First-principles data

DFT (PBEsol) gives indium monophosphide (InP) (-1% uniaxial strain along [110]) (remark: without LO-TO splitting) a maximum zone-center phonon frequency (no LO-TO splitting) of 298 cm^-1. Experimentally, unstrained InP (zincblende, F-43m) has a highest zone-centre phonon of 308.2 cm⁻¹ (4.2 K, quoted from earlier work).

vdW-DF-cx gives hexagonal FeNbAs2Cl2 [P-6m2, #187] (+2% biaxial strain in the (0001) plane, other dimensions held) a total magnetic moment per atom of 0.06 μB per atom.

DFT (PBE) gives tetragonal platinum dialuminide (PtAl2) [I4/mmm, #139] a density of states N(E) averaged over approximately EF ± 0.2 eV of 0.242 states/eV per atom and an average Fermi velocity of 9.614 10⁵ m/s.

PET-OMAD-S (machine-learned potential) gives triclinic YGaAlN3 [P1, #1] a bulk modulus of 161 GPa.